Task: estimate the DFT-HSE06 result for a neutral vacant Au site (Va_Au) in monoclinic AuLiP2 (Cc) (32-atom cell, from the pure elements) (remark: doubtful: it includes the strain energy of another functional's geometry).
Answer: energy of formation 1.6 eV

Q: What does DFT-r2SCAN give for a Cu-for-Ir substitution (Cu_Ir) in tetragonal IrV (1 in 16)?
A: The density of states within about 0.4 eV of the Fermi energy is 0.934 states/eV per atom.

Q: What does DFT-HSE06 give for a Zr-for-Ga substitution (Zr_Ga) in hexagonal GaTe (P6_3/mmc) (1 in 16)?
A: The theoretical widest band gap in the vicinity of the Fermi level is 0.619 eV and the theoretical ε(lowest unoccupied) − ε(highest occupied) is 0.000 eV.
Measurements on GaTe (P63/mmc) find a smallest direct gap of 1.45 eV (film, optical transmission).

Q: What does DFT-HSE06 give for an Al-for-B substitution (Al_B) in orthorhombic Sr2BN2F (Pnma) (12.5% Al)?
A: The theoretical widest band gap in the vicinity of the Fermi level is 3.109 eV and the theoretical ε(lowest unoccupied) − ε(highest occupied) is 3.109 eV.

Q: What does DFT-HSE06 give for a (100)-oriented orthorhombic TeO2 surface (Fdd2) (9.7 Å film)?
A: The average nearest-neighbor distance is 1.849 Å, the geometric slab thickness excluding atomic radii is 9.688 Å and the minimum atomic pair distance r_min is 1.784 Å.

Q: What does DFT-PBEsol give for a (11-20)-oriented rhombohedral Cu2AgCo surface (R3m) (7.8 Å film)?
A: The net magnetization is 0.4 μ_B/atom.

Q: What does MS-B86bl give for a (010)-oriented orthorhombic WAs2 surface (Cmc2_1) (11.7 Å film)?
A: The density of states within about 0.2 eV of the Fermi energy is 0.411 states/eV per atom.

Task: estimate the DFT-r2SCAN result for a thin (110)-oriented layer of PdFe2Ti3 (about 8 Å thick (on the ordered crystal's own axes)).
Answer: density of states within about 0.2 eV of the Fermi energy 0.752 states/eV per atom

Q: What does PET-OMat-S (machine-learned potential) give for neutral N in an interstitial position (N_i) in orthorhombic Al3Ag4 (Immm) (35-atom cell, Ag-rich)?
A: The energy of formation is 0.0 eV.

Task: estimate the DFT-HSE06 result for the (101) surface of Nb5Mn (P4/mmm) (9.1 Å film) (remark: doubtful: it includes the strain energy of another functional's geometry).
Answer: surface energy 2.7 J m-2

Q: What does r²SCAN+SOC give for the (001) surface of Rb (I4/mmm) (16.0 Å film)?
A: The WF is 2.1 eV.
Experimentally, Rb (Im-3m) has a work function of 2.261 eV (polycrystal, photoelectric effect).

Q: What does DFT-PBEsol give for a neutral Zn vacancy (site 5 of 6) in ScNi2Zn10 (P-1) (26-atom cell, from the pure elements)?
A: The energy of formation is 1.3 eV.

Q: What does DFT-r2SCAN give for a 2D form of Sc2Se3?
A: The EA is 4.8 eV.

Task: estimate the DFT-r2SCAN result for a neutral vacant Ni site (Va_Ni) (12-fold site) in tetragonal Ni5ZrAs (P4/mmm) (28-atom cell).
Answer: mean radial displacement of the defect's first coordination shell (positive outward) -0.001 Å and maximum displacement of a host atom from its unrelaxed position 0.069 Å

Q: What does DFT-r2SCAN give for a neutral Ba vacancy (next to 4 Ir and 4 Sn) in Ba2Ir2SnSi (P4mm) (24-atom cell)?
A: The density of states within about 0.4 eV of the Fermi energy is 0.511 states/eV per atom.

Task: estimate the DFT-PBEsol result for neutral Pt on the Al site (Pt_Al) in tetragonal AlPt5Si (P4/mmm) (28-atom cell, from the pure elements).
Answer: energy of formation 3.3 eV

Task: estimate the HSE12 result for CaV2O6 (C2/c).
Answer: theoretical minimum vertical band gap 5.397 eV and reciprocal of the direction-averaged inverse hole effective mass 3.022 m_e

Task: estimate the HISS result for BaCeN2 (P63/mmc).
Answer: theoretical minimum vertical band gap 2.002 eV

Q: What does DFT-r2SCAN give for trigonal Zr2HfC3 (P-3m1)?
A: The density of states within about 0.2 eV of the Fermi energy is 0.128 states/eV per atom.

Q: What does r²SCAN+rVV10 give for a neutral vacant Na site (Va_Na) (site 1 of 2) in rhombohedral CdPbNa2Cl6 (R3) (30-atom cell, from the pure elements)?
A: The energy of formation is 4.8 eV.

Q: What does HSE03 give for a (110)-oriented cubic AuBa2P surface (Fm-3m) (8.3 Å film)?
A: The VBM depth below vacuum is 3.1 eV.

Task: estimate the r²SCAN+D3(BJ) result for a neutral O interstitial in GeC (P2/m) (32-atom cell).
Answer: maximum displacement of a host atom from its unrelaxed position 0.287 Å

Q: What does AM05 give for a neutral vacant Se site (Va_Se) (4-fold site) in triclinic Cr3Se4 (P-1) (28-atom cell, Cr-rich) (remark: doubtful: it includes the strain energy of another functional's geometry)?
A: The energy of formation is 1.9 eV.

Task: estimate the DFT (LDA) result for the (001) surface of Au2Ag3In2 (C2/m) (13.1 Å film).
Answer: theoretical Eg 0.0 eV

Q: What does r²SCAN+rVV10 give for the (110) surface of Ni4Si (I4/m) (3.8 Å film)?
A: The surface energy is 3.0 J m-2.

Task: estimate the DFT-r2SCAN result for a Ge-for-Ga substitution (Ge_Ga) in tetragonal Ga2SiS (I-42d) (1 in 20).
Answer: total magnetization of the cell 1 Bohr magnetons and largest single-site spin moment (m_max) 0.213 Bohr magnetons

Q: What does DFT-PBEsol give for Mn3Cu4Ge2 (P-62m)?
A: The cell volume per atom is 12 Å³ per atom.

Q: What does DFT-r2SCAN give for a Ge-for-In substitution (Ge_In) (next to 4 As) in orthorhombic In4As3Sb (Pmm2) (1 in 16) (remark: doubtful: the k-mesh, or the interpolation on it, may be too coarse)?
A: The cell length a is 4.408 Å, the b is 8.787 Å, the unit cell dimension c is 6.190 Å and the average of the 4 shortest interatomic distances from the doping site is 2.522 Å.

Q: What does DFT-r2SCAN give for a Zr-for-Bi substitution (Zr_Bi) (site 2 of 2) in a sheet of SnGeBi4Te8 (1 in 8)?
A: The cell length a is 4.416 Å, the b is 7.589 Å, the thickness d from the bottommost to the topmost atom is 11.25 Å, the average of the 6 shortest interatomic distances from the doping site is 2.960 Å and the per-atom area change ΔA/A0 is 0.283 %.

Q: What does DFT (LDA) give for a Zr-for-vanadium substitution (Zr_V) in L10 RhV (1 in 16) (remark: doubtful: it includes the strain energy of another functional's geometry)?
A: The substitution energy is -0.4 eV.

Q: What does DFT-r2SCAN give for a (110)-oriented tetragonal LaMg4Ca3 surface (P4/mmm) (11.1 Å film)?
A: The average nearest-neighbor distance is 3.344 Å, the geometric slab thickness excluding atomic radii is 8.885 Å and the minimum atomic pair distance r_min is 3.320 Å.

Q: What does MEAM (force field) give for orthorhombic Pd11V (Cmmm) (remark: without LO-TO splitting)?
A: The ω_max(Γ) is 251 1/cm.